We ran HSE06@PBE on InB3N4 (space group P-43m) and found that its computed lowest direct band-gap energy E_dir is 4.704 eV.
When Li2CuSb (space group F-43m) is calculated with PBE0, the computed lowest direct band-gap energy E_dir is 2.275 eV.
When cristobalite-type BPO4 (space group I-4) (+3% biaxial strain in the (100) plane) is calculated with r2SCAN, the computed lowest direct band-gap energy E_dir is 7.971 eV.
We ran HSEsol on orthorhombic SiS2 (uniaxial [100] strain of +3.6%, laterally clamped) and found that its computed lowest direct band-gap energy E_dir is 4.115 eV.
We ran PBEsol on CaCd2P2 (space group P-3m1) (-1.2% biaxial strain in the (0001) plane) and found that its computed lowest direct band-gap energy E_dir is 0.892 eV. Experimentally, unstrained CaCd2P2 (P-3m1) has a band gap of 1.58 eV (powder, photoluminescence).
We ran revTPSS on zinc-blende CdS (space group F-43m) (-3.6% biaxial strain parallel to (001), zero out-of-plane strain) and found that its computed lowest direct band-gap energy E_dir is 1.290 eV. Measurements on unstrained CdS (sphalerite, F-43m) find a band gap of 2.4 eV.
When rock-salt NaBr (space group Fm-3m) (ε_biax = +1% in the (111) plane) is calculated with WC, the computed lowest direct band-gap energy E_dir is 3.973 eV. Experiment gives unstrained NaBr (rock-salt, Fm-3m) a band gap of 7.5 eV (approximate).
We ran PBE+D3(BJ) on CuAu-ordered GaAlAs2 (space group P-4m2) (-2.4% uniaxial strain along [001]) and found that its computed lowest direct band-gap energy E_dir is 0.984 eV.
We ran PBE0@PBE on AlB3N4 (space group P-4m2) and found that its computed lowest direct band-gap energy E_dir is 5.515 eV.
When rock-salt AgBr (space group Fm-3m) is calculated with PBE0, the computed lowest direct band-gap energy E_dir is 4.285 eV. Experiment gives AgBr (phase not stated) a smallest direct gap of 4.44 eV (4.2 K, exciton peak plus binding energy, optical absorption).
We ran PBEsol on GaAl2N3 (space group P3m1) and found that its computed lowest direct band-gap energy E_dir is 2.953 eV. In the lab, GaAl2N3 (alloy, P63mc) shows a band gap of 4.87 eV (film, optical transmittance and reflectance).
When GeO2 (space group I41/amd) is calculated with r2SCAN, the computed lowest direct band-gap energy E_dir is 3.736 eV. In experiments on GeO2 (rutile, P42/mnm), the band gap is 4.68 eV.
We ran HSE06@PBE on zinc-blende CdTe (space group F-43m) and found that its computed lowest direct band-gap energy E_dir is 1.460 eV. Experiment gives CdTe (F-43m) a band gap of 1.44 eV.
When B1 BaSe ([110] axis strained uniaxially by -1.5%) is calculated with HSE06@PBE, the computed lowest direct band-gap energy E_dir is 2.887 eV. In experiments on unstrained BaSe (NaCl type, Fm-3m), the smallest direct gap is 3.66 eV (single crystal, 2 K, direct gap at X point).
We ran r2SCAN on ScAl2N3 (space group I-4m2) ([110] axis strained uniaxially by -0.5%) and found that its computed lowest direct band-gap energy E_dir is 2.946 eV.
We ran HSE06@PBE on BN (space group F-43m) (+3% biaxial strain parallel to (110), zero out-of-plane strain) and found that its computed lowest direct band-gap energy E_dir is 9.791 eV. Experimentally, BN (hexagonal (layered), P63/mmc) has a smallest direct gap of 6.42 eV (film, 300 K, photocurrent excitation spectroscopy).
When cubic BAs (space group F-43m) (under 2.5 GPa) is calculated with r2SCAN, the computed lowest direct band-gap energy E_dir is 3.471 eV. Experimentally, BAs (F-43m) at ambient pressure has a smallest direct gap of 4.12 eV (298 K, ellipsometry).
We ran GW (G₀W₀@PBE) on BaHgO2 (space group R-3m) (ε_biax = -1.5% in the (0001) plane) and found that its computed lowest direct band-gap energy E_dir is 4.465 eV.
When Cu3TaSe4 (space group P-43m) (on the lattice of Cu3VSe4) is calculated with RPBE, the computed lowest direct band-gap energy E_dir is 1.945 eV.
When cuprite (Cu2O) (ε_biax = +0.5% in the (001) plane) is calculated with r2SCAN, the computed lowest direct band-gap energy E_dir is 0.797 eV. Experiment gives unstrained Cu2O (Pn-3m) a band gap of 2.0 eV (bulk).
We ran PBE0@PBE on cubic InP (space group F-43m) ([001] axis strained uniaxially by -0.75%) and found that its computed lowest direct band-gap energy E_dir is 1.964 eV. Measurements on unstrained InP (zinc blende, F-43m) find a band gap of 1.34 eV (300 K).
When 3C-SiC (space group F-43m) (-1% uniaxial strain along [110]) is calculated with GW (G₀W₀@PBE), the computed lowest direct band-gap energy E_dir is 5.530 eV. In the lab, unstrained SiC (3C, F-43m) shows a smallest direct gap of 6.0 eV (298 K).
When CdZnS2 (space group P-4m2) is calculated with LDA, the computed lowest direct band-gap energy E_dir is 1.544 eV.
When zinc-blende CdSe (space group F-43m) (at 1.5 GPa) is calculated with GW (G₀W₀@PBEsol), the computed lowest direct band-gap energy E_dir is 1.279 eV. In experiments on CdSe (sphalerite, F-43m) at ambient pressure, the band gap is 1.7 eV (300 K, direct).
When MgZnSSe (space group P3m1) is calculated with PBEsol, the computed lowest direct band-gap energy E_dir is 1.636 eV.
We ran PBE0 on ordered In0.75Ga0.25N (space group R-3m) and found that its computed lowest direct band-gap energy E_dir is 2.028 eV.
When Ca3NSb (space group Pm-3m) (+3.6% uniaxial strain along [001]) is calculated with SCAN, the computed lowest direct band-gap energy E_dir is 0.511 eV.
When InGaN2 (space group P-4m2) is calculated with HSE06, the computed lowest direct band-gap energy E_dir is 1.413 eV. In the lab, In0.5Ga0.5N (alloy, wurtzite, P63mc) shows a band gap of 1.75 eV (film, 295 K, optical absorption).
When BeMgZnTe3 (space group P3m1) is calculated with HSE06@PBE, the computed lowest direct band-gap energy E_dir is 2.713 eV.
We ran HSE06 on ordered Mg0.5Hg0.5S (space group P-4m2) (ε_biax = -1% in the (001) plane) and found that its computed lowest direct band-gap energy E_dir is 2.096 eV.
When galena (PbS) (space group Fm-3m) (+1.5% biaxial strain in the (001) plane) is calculated with LAK, the computed lowest direct band-gap energy E_dir is 1.296 eV. In experiments on unstrained PbS (rocksalt, Fm-3m), the smallest direct gap is 0.41 eV (300 K).
When InAl2NAs2 (space group I-4m2) (ε_biax = +2% in the (001) plane) is calculated with HSE06, the computed lowest direct band-gap energy E_dir is 0.608 eV.